ScSb3SeTe5 (space group Cm, monoclinic) / PBE+D3(BJ) / mean atomic volume 29.2 Å³ per atom
Ga4NP2As (space group Amm2, orthorhombic), at 8 GPa / GGA-PBE / mean atomic volume 17.7 Å³ per atom
CaTiCl5 (space group C2/c, monoclinic) / PET-OMat-S (machine-learned potential) / mean atomic volume 27.4 Å³ per atom
LuRu3B2 (space group P6/mmm, hexagonal), +1.5% biaxial strain in the (0001) plane / r²SCAN / mean atomic volume 13.1 Å³ per atom; vs lab value: unstrained LuRu3B2 (P6/mmm): volume = 12.88 Å³/atom (diffraction)
W3MoS8 (space group P-6m2), +3% biaxial strain in the (0001) plane / PBE+D3(BJ) / mean atomic volume 18.2 Å³ per atom
SiO2 (silica) (space group I4_1/amd, tetragonal), at 9 GPa / CHGNet 0.3.0 (machine-learned potential) / mean atomic volume 8.3 Å³ per atom; vs lab value: SiO2 (P3221) at ambient pressure: volume = 12.54 Å³/atom (diffraction)
wurtzite zinc oxide (space group P6_3mc, hexagonal) / DFT-LDA / mean atomic volume 11.3 Å³ per atom; vs lab value: volume = 11.90 Å³/atom (298 K, diffraction)
ordered K0.5Cs0.5Cl0.5I0.5 (space group P4/mmm, tetragonal), at 2 GPa / PBEsol+D3 / mean atomic volume 39.6 Å³ per atom
MnP-type nickel monosilicide (space group Pnma, orthorhombic) / PET-OMat-S (machine-learned potential) / mean atomic volume 12.1 Å³ per atom; vs lab value: volume = 12.15 Å³/atom (diffraction)
Ga5AlN6 (space group Cm, monoclinic) / GFN1-xTB (tight binding) / mean atomic volume 12.8 Å³ per atom
CdMnSe2 (space group C2/m, monoclinic), -1% biaxial strain in the (010) plane / PET-OMat-S (machine-learned potential) / mean atomic volume 21.9 Å³ per atom
V2CSi (space group R-3m, rhombohedral) / SevenNet-l3i5 (machine-learned potential) / mean atomic volume 11.5 Å³ per atom